Computed values

- C49-TiSi2, H(i)⁰ center, 30-atom cell, Si-rich: DFT-r2SCAN (remark: doubtful: it includes the strain energy of another functional's geometry) formation enthalpy 1.3 eV
- monoclinic Hf4AgCu (C2/m, #12): PET-MAD-S 1.6 (machine-learned potential) E_form -0.1 eV per atom
- wurtzite CuCl (P6_3mc, #186), (11-20) surface plane, 5.6 Å film: DFT-PBEsol average nearest-neighbor distance 2.232 angstrom, distance between the top and bottom atomic planes of the slab 4.320 angstrom, minimum distance between any two atoms 2.209 angstrom
- cubic SrPbNiWO6 (F-43m, #216): DFT-PBEsol net magnetization 0.2 μ_B/atom
- orthorhombic IrPdSi2 (Pmn2_1, #31), (100) surface plane, 5.2 Å film: DFT-r2SCAN DOS near EF (about ±0.4 eV) 0.349 states/eV per atom
- orthorhombic Si7P (Amm2, #38), middle pair: DFT-PBEsol closest separation of the P atom pair 3.823 angstrom
- tetragonal LiBeAs (P4/nmm, #129), V(As)⁰ center, 48-atom cell: B3LYP computed gap between the highest occupied and lowest unoccupied levels 0.000 eV
- tetragonal PbCaTi2O6 (I-42m, #121): MACE-MPA-0 (machine-learned potential) highest Γ-point phonon frequency of the simulation cell 777.0 cm⁻¹
- hexagonal ScZnSi (P-6m2, #187): DFT-r2SCAN (remark: doubtful: it relaxed to a cell whose proportions differ from the given one's by over 8%) DOS near EF (about ±0.4 eV) 0.505 states/eV per atom
- MoSi5C6 (Cm), N substituting for C (site 6 of 6), 1 in 18: DFT-r2SCAN DOS near EF (about ±0.4 eV) 0.179 states/eV per atom
- orthorhombic NiGe (Pnma, #62), (100) surface plane, 10.8 Å film: DFT (LDA) surface energy γ 2.3 J/m2
- WMoN2 (I4mm): PET-OMat-S (machine-learned potential) lowest zone-centre optic mode frequency (negative when imaginary) 90.91 cm⁻¹
- cubic Li2AuCd (Fm-3m, #225), Cd(Au)⁰ center, 32-atom cell: DFT-PBEsol DOS near EF (about ±0.4 eV) 0.287 states/eV per atom
- monoclinic PdAs2 (C2/c, #15): PET-OMat-S (machine-learned potential) V/N 21 Å^3/atom; vs measured: PdAs2 (Pa-3): volume = 17.87 Å³/atom (diffraction)
- rhombohedral ordered Mg0.5Zn0.5O (R-3m, #166), N(O) center, under -1.5% of biaxial strain in the (0001) plane ({111} on the underlying cubic axes), 1 in 26: B3LYP+D3(BJ) computed widest DOS gap near the Fermi level EF 3.534 eV, computed gap between the highest occupied and lowest unoccupied levels 0.000 eV, net spin magnetisation per cell 1 μ_B, largest local spin magnetic moment μ_spin 0.494 μ_B; vs measured: Mg0.5Zn0.5O (alloy): band gap = 4.5 eV (film)
- monoclinic BiSbTe3 (P2/m, #10), atomically thin sheet, 1 layer: PBE+D3(BJ) computed smallest direct gap 1.036 eV
- orthorhombic ordered PdGe0.5Si0.5 (Pmc2_1, #26), (010) surface plane, 6.3 Å film: optB86b-vdW (remark: doubtful: it includes the strain energy of another functional's geometry) surface energy γ 1.7 J/m2
- Ge2Si (P3m1), (11-20) surface, 7.9 Å film, hydrogen-capped: DFT-PBEsol computed smallest direct gap 1.143 eV
- orthorhombic RuRhCoAl3 (Amm2, #38), V(Al)⁰ center (next to 2 Co, 4 Rh and 2 Ru), 24-atom cell: DFT-PBEsol average outward relaxation of the first-neighbor shell around the defect -0.035 angstrom, largest host-atom relaxation distance 0.045 angstrom
- orthorhombic ordered Hf0.5Zr0.5SnO4 (P222, #16): DFT-r2SCAN (remark: doubtful: it includes the strain energy of another functional's geometry) formation energy referenced to the P-42m phases of HfZr3O8 and HfSn3O8 -12.03 meV per atom
- monoclinic ordered Sn0.5Ge0.5F2 (P2_1, #4), atomically thin sheet, 2 layers: r2SCAN+rVV10+SOC (remark: doubtful) hole conductivity effective mass (directional harmonic mean) 3.764 m₀
- trigonal ordered W0.5Mo0.5Se1.5Te0.5 (P3m1, #156), Ta(W) center, 1 in 4: r2SCAN+D3(BJ) energy of substitution -0.7 eV
- trirutile-type Li2TiF6, (001) surface plane, 18.1 Å film: DFT-r2SCAN surface energy γ 0.3 J/m2
- rhombohedral RuIr (R-3m, #166), (11-20) surface plane, 6.8 Å film: revPBE (remark: doubtful: it includes the strain energy of another functional's geometry) surface energy γ 2.7 J/m2
- tetragonal NaPb (P4/mmm, #123), (110) surface plane, 9.5 Å film: DFT-PBEsol surface energy γ 0.4 J/m2
- GeSiN2O (Cm): HSE06@PBE computed widest DOS gap near the Fermi level EF 5.144 eV, computed gap between the highest occupied and lowest unoccupied levels 5.144 eV
- baddeleyite-type TaNO, (001) surface plane, 10.2 Å film: PBE0@PBE valence band maximum below the vacuum level 8.1 eV
- rhombohedral Bi2Te3 (R-3m, #166), atomically thin sheet, 1 layer: PBE+D3(BJ) electron affinity (EA) 4.3 eV; vs measured: Bi2Te3 (R-3m): electron affinity = 5.2 eV
- rhombohedral NiCu3 (R-3m, #166), (11-20) surface plane, 4.9 Å film: DFT (LDA) surface energy γ 2.4 J/m2
- monoclinic WSSe (Pm, #6), V(Se)⁰ center (site 2 of 4), 24-atom cell: PBE0@PBE computed widest DOS gap near the Fermi level EF 1.449 eV, computed gap between the highest occupied and lowest unoccupied levels 1.449 eV; vs measured: WSSe (P3m1): optical gap = 1.89 eV (film, 1 layer, 4 K, reflectance contrast and photoluminescence)
- monoclinic ordered In0.25Ga0.25Al0.5Sb (Pm, #6): DFT-PBEsol modulus of rigidity (Hill average) 26.24 GPa, VRH Young's modulus 67.04 GPa, Hill-averaged Poisson ratio 0.278, empirical-model Hv 3.962 GPa, polycrystalline P-wave velocity 4.147 km s⁻¹, transverse sound velocity vt of the polycrystalline aggregate 2.301 km s⁻¹
- InGaBi2, (001) film, about 15 Å thick, with Sb for the outermost Bi: DFT-r2SCAN (remark: doubtful) DOS near EF (about ±0.2 eV) 0.338 states/eV per atom